First-principles data

| Formula | Space group | System | expt. | Method | Remark | Formation energy [eV per atom] |
|---|---|---|---|---|---|---|
| CrSn | P212121, #19 | - | - | PBEsol | - | 0.3 |
| Nb2NiAl3 | R-3m, #166 | - | - | TM | - | -0.5 |
| Ca2PbBr6 | P-31m, #162 | - | - | PBEsol+D3(BJ) | - | -2.1 |
| AlPO2Se2 | P1, #1 | - | - | MS-PBEl | - | -1.4 |
| In2BPAs2 | Imm2, #44 | - | - | revTPSS | doubtful: it includes the strain energy of another functional's geometry | 0.2 |
| Ru3Te2 | R32, #155 | - | - | HSE06 | doubtful: it includes the strain energy of another functional's geometry | 0.3 |
| Ag6BiSbTe4Se4 | P1, #1 | - | - | PET-MAD-S 1.6 (machine-learned potential) | - | -0.1 |
| RuAg4Cu5 | P3m1 | - | - | MS-PBEl | doubtful: it includes the strain energy of another functional's geometry | 0.2 |
| Hf2PtSi2 | Immm, #71 | - | - | PET-OMat-S (machine-learned potential) | - | -0.9 |
| Fe4CoPdMn2 | I4/mmm, #139 | - | - | r2SCAN | doubtful: it includes the strain energy of another functional's geometry | 0.2 |
| HfRuCl6 | P-31m, #162 | - | - | rev-vdW-DF2 | - | -1.5 |
| In4AlAs2Sb3 | Imm2, #44 | - | - | AM05 | doubtful: it includes the strain energy of another functional's geometry | -0.1 |
| Rb5CuO2Te | P4/mmm, #123 | - | - | r2SCAN+rVV10 | doubtful: it includes the strain energy of another functional's geometry | -1.2 |
| FeV2TeO5 | Cm, #8 | - | - | rVV10 | - | -1.7 |
| FeGe2 | I4/mcm | - | - | SCAN+rVV10 | - | 0.0 |
| NaLuTe2 | P63/mmc, #194 | - | - | HSE06 | - | -1.5 |
| FeCo2Ga | P4/mmm, #123 | - | FeCo2Ga (Fm-3m): formation enthalpy = -103.2 kJ/mol (powder, 298 K, high-temperature direct synthesis calorimetry) | LDA | - | -0.2 |
| LaCN2F | Cmcm, #63 | - | - | r2SCAN | - | -2.0 |
| Au2HfS2Se | C2/m | - | - | PBEsol | - | -0.6 |
| CrGaSe3 | P21/m, #11 | spins ferromagnetic | - | TM | doubtful: it includes the strain energy of another functional's geometry | -0.6 |
| Rb4ZnCdGeSn | Cm, #8 | Cm order with 67% unlike pairs | - | PBEsol | - | -0.1 |
| La3O | R-3c, #167 | - | - | PBEsol | - | -1.4 |
| CaAg2Se2 | P-3m1 | - | - | r2SCAN+D3(BJ) | doubtful: it includes the strain energy of another functional's geometry | -1.0 |
| Co3V4O6F6 | C2, #5 | - | - | PBE+U | - | -2.2 |